Calculated properties

When SnGe (Pmna) (-1% uniaxial strain along [010]) is calculated with BLYP, the density of states within about 0.2 eV of the Fermi level is 0.096 states/eV per atom.
We ran PBEsol+SOC on Rh2CuAl (Fm-3m) and found that its density of states within about 0.2 eV of the Fermi level is 0.988 states/eV per atom.
When intermetallic Mo3Co3Al2 (No. 155) is calculated with SG4, the density of states within about 0.2 eV of the Fermi level is 0.872 states/eV per atom.
We ran DFT-r2SCAN on intermetallic Mg2Cu2Al (No. 71) and found that its density of states within about 0.2 eV of the Fermi level is 0.292 states/eV per atom, its Drude plasma energy (mean over directions) is 6.754 eV and its resistivity times mean free path, ρλ (mean over directions) is 10.93 10⁻¹⁶ Ω m².
When Y2Au3Si (yttrium gold silicide) (No. 166) is calculated with DFT-r2SCAN, the density of states within about 0.2 eV of the Fermi level is 0.522 states/eV per atom, the Drude plasma energy (mean over directions) is 4.332 eV, the Drude plasma energy (in the basal plane) is 3.803 eV, the Drude plasma energy (along c) is 5.232 eV, the resistivity times mean free path, ρλ (mean over directions) is 15.40 10⁻¹⁶ Ω m² and the resistivity times mean free path, ρλ (in the basal plane) is 18.69 10⁻¹⁶ Ω m².
When intermetallic MgTaCu2 (No. 47) is calculated with MS-B86bl, the density of states within about 0.2 eV of the Fermi level is 0.585 states/eV per atom and the mean Fermi velocity is 5.698 10⁵ m/s.
When NbMo2Si6 (C222) (+2% biaxial strain in the (001) plane) is calculated with r²SCAN+rVV10, the density of states within about 0.2 eV of the Fermi level is 0.265 states/eV per atom, the energy relative to the unstrained cell is 14.37 meV/atom and the mean in-plane stress, positive in tension is 8.007 GPa.
When HfCuGeSi (P4/nmm) is calculated with optB88-vdW, the density of states within about 0.2 eV of the Fermi level is 0.414 states/eV per atom.
When YScNb2Ge2 (yttrium scandium niobium germanide) (No. 99) is calculated with BEEF-vdW, the density of states within about 0.2 eV of the Fermi level is 1.068 states/eV per atom.
We ran optB86b-vdW on HfMo2C2N (P3m1) and found that its density of states within about 0.2 eV of the Fermi level is 0.332 states/eV per atom.
When Mo7Ge (molybdenum germanide) (No. 200) is calculated with DFT-PBEsol, the density of states within about 0.2 eV of the Fermi level is 0.815 states/eV per atom, the shear modulus (Hill average) is 87.19 GPa, the Young's modulus (Hill average) is 235.3 GPa, the elastic constant C11 is 457.5 GPa, the elastic constant C12 is 161.6 GPa and the elastic constant C44 is 60.30 GPa.
We ran DFT-r2SCAN on intermetallic Y2AgSn (No. 225) and found that its density of states within about 0.2 eV of the Fermi level is 0.849 states/eV per atom, its mean Fermi velocity is 2.726 10⁵ m/s, its shear modulus (Hill average) is 27.77 GPa, its Young's modulus (Hill average) is 73.78 GPa, its elastic constant C11 is 92.19 GPa and its elastic constant C12 is 61.21 GPa.
When InGa3AsSb3 (Cm) (at 6 GPa) is calculated with DFT-HSE06, the density of states within about 0.2 eV of the Fermi level is 0.323 states/eV per atom.
When CaCuP (calcium copper phosphide) (No. 194) is calculated with revTPSS, the density of states within about 0.2 eV of the Fermi level is 0.149 states/eV per atom.
We ran DFT-r2SCAN on Ti3InB4 (titanium indium boride) (No. 47) (on the lattice of Sc3InB4) and found that its density of states within about 0.2 eV of the Fermi level is 0.402 states/eV per atom.
When intermetallic Ti4GaSn (No. 187) (-4.5% biaxial strain in the (11-20) plane) is calculated with DFT-PBEsol, the density of states within about 0.2 eV of the Fermi level is 0.908 states/eV per atom, the energy relative to the unstrained cell is 57.89 meV/atom and the mean in-plane stress, positive in tension is -14.02 GPa.
We ran WC on NbRuGe (niobium ruthenium germanide) (No. 187) and found that its density of states within about 0.2 eV of the Fermi level is 0.500 states/eV per atom and its mean Fermi velocity is 5.676 10⁵ m/s.
When intermetallic BaMgPd2In2 (No. 164) is calculated with AM05, the density of states within about 0.2 eV of the Fermi level is 0.511 states/eV per atom.
When Ru2GaP (P4/mmm) is calculated with HISS, the density of states within about 0.2 eV of the Fermi level is 0.143 states/eV per atom.
We ran r²SCAN+rVV10 on Zr4NiCu (I422) and found that its density of states within about 0.2 eV of the Fermi level is 0.995 states/eV per atom.
When intermetallic V2Co (No. 69) is calculated with PBEsol+SOC, the density of states within about 0.2 eV of the Fermi level is 1.375 states/eV per atom.
We ran DFT-r2SCAN on intermetallic MgSn2Bi2 (No. 36) (remark: doubtful: it relaxed to a cell whose proportions differ from the given one's by over 8%) and found that its density of states within about 0.2 eV of the Fermi level is 0.321 states/eV per atom.
When intermetallic MnCo2In (No. 225) is calculated with revTPSS, the density of states within about 0.2 eV of the Fermi level is 1.046 states/eV per atom, the mean Fermi velocity is 2.077 10⁵ m/s, the spin polarisation near the Fermi level is -11.25 % and the largest spin moment on one atom is 3.079 μB.
When Cu3AsS4 (No. 215) is calculated with r²SCAN+SOC, the density of states within about 0.2 eV of the Fermi level is 0.279 states/eV per atom.
When D019 Fe3Ga (+0.8% biaxial strain in the (10-10) plane) is calculated with DFT-PBEsol, the density of states within about 0.2 eV of the Fermi level is 0.745 states/eV per atom, the spin polarisation near the Fermi level is 4.81 %, the largest spin moment on one atom is 2.211 μB, the energy relative to the unstrained cell is 1.191 meV/atom and the mean in-plane stress, positive in tension is 2.270 GPa. In experiments on unstrained Fe3Ga (Fm-3m), the ordered moment is 1.7 μB (for Fe).
We ran SCAN+rVV10 on intermetallic AlNb2W3 (No. 123) and found that its density of states within about 0.2 eV of the Fermi level is 0.658 states/eV per atom.
We ran TM on φ-AgIn2 (I4/mcm) (-1.5% biaxial strain in the (110) plane) and found that its density of states within about 0.2 eV of the Fermi level is 0.388 states/eV per atom, its energy relative to the unstrained cell is 1.240 meV/atom and its mean in-plane stress, positive in tension is -0.767 GPa.
When InSbNAs (No. 160) (on the lattice of InGaNAs) is calculated with vdW-DF-C09, the density of states within about 0.2 eV of the Fermi level is 0.349 states/eV per atom.
We ran DFT-HSE06 on HfNbTi2N4 (hafnium niobium titanium nitride) (No. 65) (remark: doubtful: the k-mesh, or the interpolation on it, may be too coarse) and found that its density of states within about 0.2 eV of the Fermi level is 0.362 states/eV per atom.
We ran DFT-PBEsol on ordered AlSb0.75As0.25 (No. 166) (at 4.5 GPa) and found that its density of states within about 0.2 eV of the Fermi level is 0.387 states/eV per atom.
We ran SCAN on intermetallic MgYAu2 (No. 225) and found that its density of states within about 0.2 eV of the Fermi level is 0.464 states/eV per atom and its mean Fermi velocity is 8.419 10⁵ m/s.
When HfCuGe (hafnium copper germanide) (No. 187) (on the lattice of HfCuSn) is calculated with DFT-PBEsol, the density of states within about 0.2 eV of the Fermi level is 0.435 states/eV per atom, the Drude plasma energy (mean over directions) is 2.363 eV, the Drude plasma energy (in the basal plane) is 2.263 eV, the Drude plasma energy (along c) is 2.551 eV, the resistivity times mean free path, ρλ (mean over directions) is 28.82 10⁻¹⁶ Ω m² and the resistivity times mean free path, ρλ (in the basal plane) is 30.97 10⁻¹⁶ Ω m².